BaCuSO (space group Pmmm), uniaxial [001] strain of +0.75%
functional: vdW-DF3-opt2
DOS within ~0.2 eV of E_F: 0.444 states/eV per atom
average v_F: 4.103 10⁵ m/s
ΔE vs. the undeformed cell: 0.105 meV atom⁻¹
uniaxial stress σ (positive in tension): 0.311 GPa

Co6Cu (space group C2/m)
functional: PBEsol+DMFT
highest long-lived on-site d-electron moment in the paramagnetic (PM) phase: 0.889 Bohr magnetons
largest instantaneous d-shell magnetic moment: 1.640 Bohr magnetons
mass enhancement m*/m: 2.401

AgTl5 (space group P4/mmm)
functional: PET-OMAD-S (machine-learned potential)
incompressibility: 38 GPa

Co4Cu5Ni (space group P2/m), +1.6% uniaxial strain along [100], other dimensions held
functional: r²SCAN
DOS within ~0.2 eV of E_F: 0.652 states/eV per atom
degree of spin polarisation around E_F: -54.81 %
largest atomic spin magnetic moment: 1.940 Bohr magnetons
ΔE vs. the undeformed cell: 2.213 meV atom⁻¹
uniaxial stress σ (positive in tension): 4.260 GPa

ordered In1.75Ga0.25AsBi (space group Pm), uniaxial strain ∥ [010]: +1%, transverse dimensions constant
functional: r²SCAN
avg. NN distance r_NN: 2.708 Å
minimum distance from Bi to its nearest neighbors: 2.733 Å
maximum distance from Bi to its first-shell neighbors: 2.939 Å

Nb3Mo3PbGe (space group R3), uniaxial [0001] strain of +2%
functional: HSE
volume per atom: 16.9 Å³ per atom

OF2 (space group Pnma), at 2 GPa
functional: r2SCAN+D3(BJ)
remark: doubtful
directionally averaged hole effective mass (harmonic mean): 4.053 mₑ

C7H8Cl2O4 (space group C2), 2 GPa
functional: MACE-MPA-0+D3(BJ) (machine-learned potential)
volume per atom: 10.7 Å³ per atom
experiment: C7H8Cl2O4 (C2) at ambient pressure: volume 11.42 Å³/atom (100 K, diffraction)